Computed values

Q: What does LDA give for Ti4C3N in Pm-3m, cubic?
A: The DOS near EF (about ±0.4 eV) is 0.221 states/eV per atom, the modulus of rigidity (Hill average) is 221.6 GPa, the polycrystalline Young's modulus (Hill) is 533.9 GPa, the TiN–TiC mixing energy (Fm-3m endmembers as reference) is -34.00 meV/atom, the VRH Poisson's ratio is 0.204 and the polycrystalline longitudinal sound velocity is 10.62 km s⁻¹.

Task: estimate the RPBE+D3 result for a gallium-for-zinc substitution (GaZn) (site 2 of 2) in Zn3P2S8 in P-4n2, tetragonal (1 in 6) (remark: doubtful: the moment doesn't fit the electron count, so bands are partly filled on this k-mesh).
Answer: calculated largest spacing between adjacent energy levels near the Fermi level 1.481 eV and calculated energy gap between occupied and unoccupied states 0.000 eV
Experimentally, undoped Zn3P2S8 (P-4n2) has a band gap of 3.12 eV (optical).